K2ClBr [R-3m]; DFT (PBE); lattice constant a 4.619 angstrom; unit-cell edge length c 22.68 angstrom; calculated density 2.300 g/cm³; mean nearest-neighbour (NN) spacing 3.244 angstrom; shortest Br–neighbor distance in the first coordination shell 3.321 angstrom; maximum distance from Br to its first-shell neighbors 3.321 angstrom
tetragonal Ba2ZrSnO6 [No. 123]; DFT (PBEsol) (remark: without LO-TO splitting); maximum zone-center phonon frequency (no LO-TO splitting) 713 cm⁻¹
FeOCl, atomically thin sheet; HSE06 hybrid DFT (remark: not the ground state); magnetization M 1.67 μB per atom
δ-WN; DFT (PBE); average DOS within approximately ±0.2 eV of the Fermi level 0.513 states/eV per atom; average electron speed at the Fermi level 7.091 10⁵ m/s
tetragonal ordered Si0.5Ge2.5N4 [No. 82], (001) plane strained biaxially by -1%; DFT (PBE); lattice constant a 6.762 angstrom; unit-cell edge length c 6.841 angstrom; calculated density 5.343 g/cm³; mean nearest-neighbour (NN) spacing 1.815 angstrom; shortest Ge–neighbor distance in the first coordination shell 1.844 angstrom; maximum distance from Ge to its first-shell neighbors 1.874 angstrom
Cu3Au-type ZrIr3, (001) plane strained biaxially by +1%, remaining dimensions unchanged; DFT-LDA; average DOS within approximately ±0.2 eV of the Fermi level 0.744 states/eV per atom; average electron speed at the Fermi level 4.865 10⁵ m/s
monoclinic CaLuScTe2Se2 [No. 10]; DFT (PBEsol) (remark: doubtful); me* 0.32 m_0
low cristobalite (SiO2), uniaxially strained by -1.2% along [100]; DFT (PBE); me* 0.67 m_0 [experiment: SiO2 (amorphous): electron mass = 0.5 m_e (film, tunnelling effective mass, thermally grown thin oxide, Fowler-Nordheim tunnelling)]
α-PbO2-type GeO2 [No. 60]; PBE+D3 (remark: doubtful); hole effective mass (harmonic mean over directions) 0.693 m_0
B3 ZnO; PBE+D3(BJ); atomic volume 12.1 Å³ per atom [experiment: ZnO (P63mc): volume = 11.80 Å³/atom (diffraction)]
Co4NiSi10 [C2/m], -2.4% uniaxial strain along [010]; DFT (PBE); atomic volume 12.8 Å³ per atom
rhombohedral NiFeOS [No. 160]; DFT (PBEsol) (remark: doubtful); calculated density 6.229 g/cm³; mean nearest-neighbour (NN) spacing 2.153 angstrom; lattice constant a 3.025 angstrom; unit-cell edge length c 16.41 angstrom; average distance from the Ni site to its 3 nearest neighbors 2.189 angstrom
trigonal Ta4CN [No. 157], (0001) plane strained biaxially by +0.5%; SevenNet-0 (machine-learned potential); total energy per atom referenced to zero strain 0.676 meV/atom; mean biaxial stress (tension positive) 1.579 GPa
C49 TiSi2, uniaxially strained by +1.5% along [010]; PET-OMat-S (machine-learned potential); atomic volume 14.5 Å³ per atom [experiment: unstrained TiSi2 (Fddd): volume = 14.14 Å³/atom (diffraction)]
tetragonal MnFe2Ni9 [No. 123]; DFT (PBE); atomic volume 11.2 Å³ per atom
Sr2TiFeO6 [P4/mmm]; DFT (PBEsol); magnetization M 0.33 μB per atom
tetragonal Sr2GaTaO6 [No. 87], (001) plane strained biaxially by -1%; DFT (PBE); ε⊥ (normal to the (001) plane) 0.952 %
Fe3NiAs8 [P2/m]; DFT (PBE); atomic volume 15.6 Å³ per atom
tetragonal Bi [No. 129], under 3 GPa pressure; PET-OMat-S (machine-learned potential) (remark: without LO-TO splitting); maximum zone-center phonon frequency (no LO-TO splitting) 69 cm⁻¹ [experiment: Bi (phase not stated) at ambient pressure: highest zone-centre phonon = 97 cm⁻¹ (single crystal, A1g mode, Raman spectroscopy)]
tetragonal ordered Hg0.5Zn0.5Te [No. 115], (110) plane strained biaxially by +1.5%; PET-OMat-S (machine-learned potential); atomic volume 33.5 Å³ per atom
tetragonal La2MnScO6 [No. 123], under 3 GPa pressure; DFT (PBEsol); magnetization M 0.33 μB per atom
trigonal ordered Sc0.25In0.25Al0.5N [No. 156], (11-20) plane strained biaxially by -1.5%; DFT (PBE) (remark: without LO-TO splitting); maximum zone-center phonon frequency (no LO-TO splitting) 785 cm⁻¹
orthorhombic Ta3WMo2 [No. 38], uniaxially strained by -2.25% along [010]; r2SCAN meta-GGA; maximum distance from W to its first-shell neighbors 2.830 angstrom; average lateral strain 0.810 %
ordered WS0.5Se1.5, atomically thin sheet, uniaxial ΔL/L0 = +1% along the in-plane direction orthogonal to a shortest lattice vector; SCAN; me* 0.29 m_0